When CaB2SnO6 (R-3) (at 3 GPa) is calculated with DFT-PBEsol, the volume is 10.8 Å³/atom. In the lab, CaB2SnO6 (R-3) at ambient pressure shows a volume of 10.96 Å³/atom (diffraction).
We ran PET-OMAD-S (machine-learned potential) on CHfN$_2$Zr$_2$ (P3m1) and found that its volume is 12.0 Å³/atom.
We ran DFT-PBE on Ga$_2$InO$_6$Sc (R3) ((0001) plane strained biaxially by +0.75%) and found that its volume is 11.4 Å³/atom.
When ZnS (zinc sulfide) (P6$_3$/mmc) is calculated with DFT-PBEsol, the volume is 16.0 Å³/atom. As measured, ZnS (10-layer polytype, P63mc) has a volume of 19.76 Å³/atom (diffraction).
We ran MACE-MPA-0 (machine-learned potential) on CuIn2SnO6 (P-6m2) and found that its volume is 12.9 Å³/atom.
We ran DFT (LDA) on InKOSe (Pmm2) (under uniaxial strain of +1.2% in the [100] direction) and found that its volume is 24.8 Å³/atom.
We ran DFT-PBEsol on α-MoSi2 (I4/mmm) and found that its volume is 13.2 Å³/atom. As measured, MoSi2 (I4/mmm) has a volume of 13.42 Å³/atom (diffraction).
We ran optB88-vdW on ordered AlAs$_{0.5}$Sb$_{0.5}$ (R3m) (under uniaxial strain of -2% in the [11-20] direction) and found that its volume is 26.6 Å³/atom.
We ran MACE-MPA-0 (machine-learned potential) on AlBiLa$_2$O$_6$ (P4/mmm) (at a pressure of 3 GPa) and found that its volume is 13.9 Å³/atom.
When Mo$_4$TaTi (P2/m) ((001) plane strained biaxially by +0.75%) is calculated with DFT (r2SCAN), the volume is 16.2 Å³/atom.
We ran DFT-PBE on TiN (titanium nitride) (P6$_3$/mmc) and found that its volume is 9.7 Å³/atom. Measurements on TiN (Fm-3m) find a volume of 9.49 Å³/atom (diffraction).
We ran MACE-MPA-0 (machine-learned potential) on AgCd2AlS4 (Pmn21) (+2% biaxial strain in the (001) plane) and found that its volume is 24.7 Å³/atom.